First-principles data

ZrTe2I2, freestanding sheet, lattice fixed to that of ThTe2I2 by hybrid DFT (HSE06) → conduction band minimum below the vacuum level 4.20 eV
Ga7CCl12 (R-3, no. 148), at 8 gigapascals by PET-OMAD-S (machine-learned potential) → volume 17.8 Å^3/atom
indium gallium sulfide (InGa3S4) (P3m1, no. 156), under uniaxial strain of -3% in the [1-100] direction by PBE+D3(BJ) → calculated Eg 1.35 eV
δ-HAlO2 (Pmn21, no. 31) by PBE+D3(BJ) → polycrystalline shear modulus in the Voigt-Reuss-Hill approximation 145.1 GPa, VRH Young's modulus 337.9 GPa, total-energy difference E − E_Pnma 21.01 meV atom⁻¹ [measured: shear modulus = 145.2 GPa (single crystal, Brillouin scattering)]
Sr2VSbO6 (P4/mmm) by LAK → electronic density of states near the Fermi level (within about 0.2 eV) 0.111 states/eV per atom, electron spin polarization in an energy window around EF 100 %, largest atomic spin magnetic moment 1.879 μB
Y2GeSnO7 (Cm), -2.25% biaxial strain in the (010) plane, other dimensions held by LAK (remark: doubtful: it includes the strain energy of another functional's geometry) → strain-induced change in total energy 12.40 meV atom⁻¹
In3Ag5O4 (C2/m) by SevenNet-0 (machine-learned potential) → volume 19.2 Å^3/atom
BiRuO3 (R3c), -1.6% biaxial strain in the (0001) plane by DFT (LDA) → volume 11.5 Å^3/atom
Ni (Fm-3m) by DFT (PBE) → single-crystal elastic constant C12 156.2 GPa, single-crystal elastic constant C44 127.4 GPa, largest atomic spin magnetic moment 0.650 μB, polycrystalline Poisson's ratio ν (Hill average) 0.294, longitudinal wave velocity of the polycrystalline aggregate 5.975 km/s, transverse sound velocity vt of the polycrystalline aggregate 3.227 km/s [measured: C12 = 147.3 GPa (cubic, single crystal, 298 K), C44 = 118.5 GPa (single crystal, magnetically saturated), ordered moment = 0.6 μB (for Ni, reduced to saturation at 0 K), Poisson's ratio = 0.32 (fcc, polycrystal), longitudinal speed of sound = 6040 m/s (298 K), transverse speed of sound = 3 km/s (polycrystal, 295 K)]
Ca6SiGeO2 (Imm2, no. 44), under uniaxial strain of +1.6% in the [100] direction by DFT (PBE) → longest Ge–neighbour distance in the first coordination sphere 3.624 Å, average Poisson strain -0.268 %
Ca2AsVO6 (I4/m, no. 87) by DFT (LDA) → electronic density of states near the Fermi level (within about 0.2 eV) 0.142 states/eV per atom, largest atomic spin magnetic moment 0.000 μB
Gd2CoGa4Al4 (P4/mmm) by MACE-MPA-0 (machine-learned potential) → single-crystal elastic constant C44 60.40 GPa
HgZnSTe (R3m, no. 160), under uniaxial strain of +1% in the [11-20] direction by PET-OMat-S (machine-learned potential) → volume 28.1 Å^3/atom
L10 AuCu by DFT (PBEsol) (remark: doubtful) → c 3.604 Å [measured: a = 2.8, c = 3.67 Å (X-ray diffraction)]
titanium tantalum niobium nitride (TiTaNbN3) (C2/c, no. 15) by DFT (r2SCAN) → density ρ 9.727 g cm⁻³, ⟨dNN⟩ 2.129 Å, lattice parameter a 5.355 Å, cell parameter along the b axis 9.209 Å, c 5.323 Å, lattice angle β of the conventional cell 108.9 degrees
cadmium mercury telluride (Cd7HgTe8) (Cm, no. 8) by Stillinger-Weber (force field) → volume 33.9 Å^3/atom
barium palladium phosphide (BaPd2P2) (P4/mmm, no. 123) by rev-vdW-DF2 → electronic density of states near the Fermi level (within about 0.2 eV) 0.392 states/eV per atom
NbBGe2 (R3m, no. 160) by WC → electronic density of states near the Fermi level (within about 0.2 eV) 0.325 states/eV per atom, Fermi velocity averaged over the Fermi surface 6.601 10⁵ m/s
zirconium titanate (ZrTiO4) (I-4m2, no. 119), (001) plane strained biaxially by +1% by PET-OMat-S (machine-learned potential) → volume 13.2 Å^3/atom
Pb2SbBr (P4/mmm, no. 123) by DFT (PBE) → softest optical mode frequency at q = 0 (negative if unstable) 18.58 1/cm
Sr (Fm-3m) by DFT (PBEsol) → density ρ 2.807 g cm⁻³, ⟨dNN⟩ 4.185 Å, lattice parameter a 5.919 Å, average distance from the Sr site to its 12 nearest neighbors 4.185 Å [measured: density = 2.6 g/cm³ (α, 300 K), a = 6.05 Å (fcc, 298 K)]
tantalum cobalt germanide (TaCo6Ge6) (P6/mmm, no. 191), under uniaxial strain of -1% in the [1-100] direction by MACE-MPA-0 (machine-learned potential) → strain-induced change in total energy 0.925 meV atom⁻¹, σ (uniaxial, tension positive) -2.287 GPa
antiperovskite Cr3GaN (Pm-3m) by DFT (LDA) → electronic density of states near the Fermi level (within about 0.2 eV) 0.952 states/eV per atom, polycrystalline shear modulus in the Voigt-Reuss-Hill approximation 134.1 GPa, VRH Young's modulus 347.6 GPa, single-crystal elastic constant C11 567.9 GPa, single-crystal elastic constant C12 143.2 GPa, single-crystal elastic constant C44 97.65 GPa
cesium tungsten nitride (CsW2N6) (Fd-3m, no. 227) by DFT (PBEsol) (remark: doubtful) → heat of formation 0.43 eV per atom
NaMnGe3O8 (P-1, no. 2) by PBE+U → heat of formation -2.05 eV per atom
cesium indium gold bromide (Cs2InAuBr6) (Fm-3m, no. 225) by DFT (r2SCAN) → calculated Eg 0.00 eV
magnesium copper oxide (MgCu5O6) (Cm, no. 8) by MACE-MPA-0 (machine-learned potential) → heat of formation -0.91 eV per atom
magnesium aluminum tin oxide (MgAl2SnO6) (P-3m1, no. 164), (0001) plane strained biaxially by -3% by vdW-DF2 → strain-induced change in total energy 21.15 meV atom⁻¹, average in-plane normal stress (+ tensile, − compressive) -9.744 GPa
hafnium zirconium niobium nitride (HfZrNbN3) (P3m1, no. 156), under uniaxial strain of +3% in the [0001] direction by DFT (PBE) → volume 11.7 Å^3/atom
GeSi2N4 (Cc, no. 9), (001) plane strained biaxially by -2.25% by GLLB-SC → calculated direct band gap 5.586 eV
1T-tantalum diselenide (P-3m1, no. 164), (0001) biaxial strain, ε∥ = -2.25%, ε⊥ = 0 by PBE+D3(BJ) → softest optical mode frequency at q = 0 (negative if unstable) 159.3 1/cm
15R-silicon carbide by PBE+D3(BJ) → heat of formation -0.33 eV per atom [measured: formation enthalpy = -65.6 kJ/mol (15R, 298 K)]